Simulation summary

Formula, Symmetry, Case, Functional, Result, experiment
La₃Al, Pm-3m, -, anisotropic Eliashberg theory in PBEsol, T_c obtained by solving the anisotropic Eliashberg equations 10.5 K, "superconducting temperature = 6.06 K (roughly, by heat capacity, on a single crystal)"
Fe3Se4, P-42m, -, r2SCAN, magnetization M 0.00 μB per atom, "Fe3Se4 (C2/m): saturation moment per atom = 0.1286 μB (powder, experimental value quoted from Lambert-Andron 1969)"
V₇B₆S₆, P-31m, -, PBE, shear modulus 111 GPa; Young's modulus 262 GPa, -
CoMnS2, P-4m2, -, r2SCAN, density 3.77 g/cc; energy relative to the most stable decomposition products 23 meV per atom; cohesive energy E_c 4.26 eV/atom, -
copper(I) ferrite (CuFeO₂), Pna2₁, transition: Néel, "r2SCAN fit to orders, Monte Carlo", Néel temperature from energy mapping 754 K, "CuFeO2 (3R delafossite, R-3m): Néel temperature = 14 K (upper transition, to partially disordered amplitude-modulated state)"
Ni20Al3B6, Fm-3m, -, r2SCAN, density 7.84 g/cc; energy relative to the most stable decomposition products -31 meV per atom; cohesive energy E_c 5.26 eV/atom; DOS at E_F 0.44 per eV per atom, -
salt of tartar (K₂CO₃), Pmmn, temperature: 1200, "PET-MAD, by heating in classical dynamics", lowest temperature at which the thermally averaged structure changes symmetry on heating in MD with a foundation-model potential 712 K, -
tetragonal FeV₂O₄, -, -, r2SCAN, magnetization M 1.14 μB per atom, "FeV2O4 (spinel, Fd-3m): saturation moment per atom = 0.151 μB (4 K)"
CdScInS₄, Imma, -, r2SCAN, computed direct gap E_g^dir 1.79 eV, -
Li₂CdGeS₄, Pmn2₁, -, r2SCAN, density 3.18 g/cc; energy relative to the most stable decomposition products -29 meV per atom; cohesive energy E_c 3.49 eV/atom, -
LiIO4, Pnc2, -, r2SCAN, heat of formation -0.70 eV/atom, -
LiCr2O4, Pmn21, -, r2SCAN+U, heat of formation -2.27 eV/atom, -
Be₅Se₃S₂, Cmc2₁, -, a fit to the RPA's screening (on r2SCAN's bands), screening parameter 1.29 Å⁻¹, -
OsOCl₄, I4, -, PBE, magnetization M 0.00 μB per atom, -
Mn₃Ti₃O₈, Imm2, -, r2SCAN+U, maximum atomic magnetic moment μ_max 4.17 μB; μ_0M_s 0.00 T; energy of the lowest non-ferromagnetic order relative to the ferromagnetic state -37.4 meV per magnetic atom, -
NpPd₂Si₂, I4/mmm, -, r2SCAN, heat of formation -0.84 eV/atom, -
AsTeI, P3m1, -, r2SCAN+rVV10, density 5.71 g/cc; energy relative to the most stable decomposition products -30 meV per atom; cohesive energy E_c 2.46 eV/atom, -
NaRh₂Si₂, I4/mmm, -, PBEsol, magnetization M 0.00 μB per atom, -
V₂MoO₆F₄, Cmc2₁, -, r2SCAN+rVV10, magnetization M 0.00 μB per atom, -
Sr3O2I2, Pnma, -, r2SCAN, heat of formation -2.50 eV/atom, -
CaBe2Si2, I4/mmm, -, PBE, magnetization M 0.00 μB per atom, -
CsAgMnF₆, F-43m, -, r2SCAN+U, volume 17.3 A^3/atom, -
Li2PdO3, C2/m, -, G0W0@r2SCAN (with r2SCAN's spin-orbit coupling added), computed E_g^dir (G0W0+SOC) 3.23 eV; smallest vertical gap minus band gap by single-shot GW including spin-orbit effects 0.09 eV, -
Fe₂Rh₂O₅F₃, Amm2, -, r2SCAN+U, heat of formation -1.56 eV/atom, -